crystal; symmetry; case; functional; remark; cell volume per atom [Å^3/atom]; experiment
BeMnPCl; Cm; -; rev-vdW-DF2; -; 19.3; -
cubic AgIrO3; #227; -; LDA; -; 12.2; -
rhombohedral antimony(III) telluride; #166; 6 GPa; PBE+D3; -; 29.5; Sb2Te3 (R-3m) at ambient pressure: volume = 31.24 Å³/atom (diffraction)
orthorhombic In3Mg; #65; -; SevenNet-0 (machine-learned potential); doubtful: it relaxed to a cell whose proportions differ from the given one's by over 8%; 25.7; -
trigonal MgGeZn4O6; #156; -; MACE-MPA-0 (machine-learned potential); -; 13.1; -
rhombohedral GaBiO3; #161; (0001) biaxial strain, ε = -1.5%; PBEsol; -; 11.8; -
trigonal Na2PO8Cl; #143; uniaxially strained by +1.5% along [0001]; MACE-MPA-0 (machine-learned potential); -; 25.0; -
tetragonal Ti2YLaO6; #123; -; PBE; -; 12.0; -
hexagonal SnTi2; #194; -; PET-OMat-S (machine-learned potential); -; 18.4; volume = 17.81 Å³/atom (diffraction)
orthorhombic Al3B5N8; #38; 2 GPa; rev-vdW-DF2; -; 10.3; -
orthorhombic CoRu2; #69; -; PET-OMat-S (machine-learned potential); -; 13.4; -
monoclinic Bi3In2Ag2Au3; #12; -; PBEsol; -; 23.7; -
tetragonal RuSnBa2O6; #123; -; PBE; -; 14.1; -
tetragonal FeTiLa2O6; #123; -; MACE-MPA-0 (machine-learned potential); -; 12.4; -
hexagonal AlGaCr4C2; #187; (0001) biaxial strain, ε = -1%; PET-MAD-S 1.6 (machine-learned potential); -; 10.7; -
trigonal Pt3Zr2S2Se8; #164; uniaxially strained by +1.2% along [11-20]; GFN1-xTB (tight binding); doubtful: it relaxed to a cell whose proportions differ from the given one's by over 8%; 20.2; -
defect chalcopyrite mercury gallium selenide; #82; uniaxially strained by +0.75% along [001]; PBEsol; -; 25.4; -
HfMoCo2Si2; Pmc21; -; PBE; -; 13.5; -
GaAl2PAs2; P3m1; +1.5% uniaxial strain along [0001]; GFN1-xTB (tight binding); -; 22.3; -
rhombohedral Zn2PBr; #160; -; rev-vdW-DF2; -; 24.2; -
D022 Ni3Ta; #139; 6 GPa; PET-OMat-S (machine-learned potential); -; 12.0; Ni3Ta (I4/mmm) at ambient pressure: volume = 12.26 Å³/atom (diffraction)
hexagonal LaB2; #191; (11-20) biaxial strain, ε = +3%; PET-MAD-S 1.6 (machine-learned potential); -; 14.2; -
Al5NP2As2; R3m; -; GFN1-xTB (tight binding); -; 19.7; -
Mo2S3Se; P3m1; -; LDA; -; 17.5; -